Within r2SCAN meta-GGA, Hg$_{3}$Zn$_{3}$Se$_{4}$Te$_{2}$ (space group #156) is found to have a volume per atom of 28.0 Å^3/atom. PdCu$_{4}$Mg$_{3}$Zn (space group #42) was studied in r2SCAN+SOC (remark: doubtful: it includes the strain energy of another functional's geometry), where its formation energy per atom equals -0.16 eV atom⁻¹. Sn3Sc2Se6 (space group P-31m) was studied in r2SCAN meta-GGA, where its orientationally averaged effective hole mass (harmonic average) equals 1.145 m0. Within r2SCAN+D3(BJ), C$_{14}$H$_{10}$N$_{4}$O$_{4}$ (space group #2) (at p = 1.5 GPa) is found to have a volume per atom of 9.2 Å^3/atom. When C14H10N4O4 (P-1) at ambient pressure is measured, the volume is 10.53 Å³/atom (298 K, diffraction). Within HSE06 hybrid DFT, NaSbTe$_{2}$ (space group #43) is found to have a volume per atom of 32.3 Å^3/atom. Within mBEEF, MnNi$_{5}$In$_{4}$ (space group #123) is found to have a net spin moment of 0.47 μ_B/atom. Within PET-OMat-S (machine-learned potential), ordered La$_{4}$SbTe$_{2}$Se$_{0.5}$S$_{0.5}$ (space group #12) is found to have a volume per atom of 32.6 Å^3/atom. C4H12Br4FeAs (space group F-43m) (+4.5% shear strain between [001] and [110]) was studied in revPBE0 (remark: doubtful: the step to a band edge, which was taken from another method's bands, may not hold here), where its calculated band-gap energy equals 3.94 eV. PtTa2Te6 (space group C2/m) was studied in r2SCAN+D3(BJ), where its lattice parameter a equals 17.23 angstrom, its unit-cell parameter b equals 3.640 angstrom, its unit-cell parameter c equals 8.078 angstrom, its crystallographic density D$_{x}$ equals 9.006 g cm⁻³, its average nearest-neighbour interatomic distance equals 2.721 angstrom and its cell angle beta (conventional cell) equals 105.8 °. Ba$_{4}$O$_{2}$TeSe (space group #38) was studied in r2SCAN meta-GGA (remark: doubtful), where its orientationally averaged effective hole mass (harmonic average) equals 0.618 m0. Within r2SCAN meta-GGA, Sc$_{2}$Al$_{3}$SiGe (space group #1) is found to have a DOS near E$_{F}$ (about ±0.4 eV) of 0.288 states/eV per atom. Within DFT-LDA, ordered In$_{0.75}$Ga$_{0.25}$Se$_{0.75}$S$_{0.25}$ (space group #160) ([11$\bar{2}$0], [0001] shear strain component = +2.4%) is found to have a CBM effective mass of 0.08 m0. Mo$_{2}$RuCo$_{5}$ (space group #38) was studied in r2SCAN meta-GGA (remark: doubtful: a missing or small moment may come from starting with too little spin, or none), where its crystallographic density D$_{x}$ equals 10.41 g cm⁻³, its average nearest-neighbour interatomic distance equals 2.496 angstrom, its lattice parameter a equals 4.097 angstrom, its unit-cell parameter b equals 5.136 angstrom, its unit-cell parameter c equals 8.912 angstrom and its average distance from the Ru site to its 12 nearest neighbors equals 2.558 angstrom. CrCo$_{3}$S$_{4}$ (space group #215) was studied in DFT (PBEsol), where its volume per atom equals 16.0 Å^3/atom. Within DFT-LDA, TiSe (space group P63/mmc) (on the lattice of TiPo) (remark: without LO-TO splitting) is found to have a top zone-centre optical mode of 127 cm-1. Within HSE06 hybrid DFT, TaMoN$_{2}$ (space group #187) is found to have a DOS near E$_{F}$ (about ±0.2 eV) of 0.383 states/eV per atom and a mean carrier speed at the Fermi energy of 5.354 10⁵ m/s.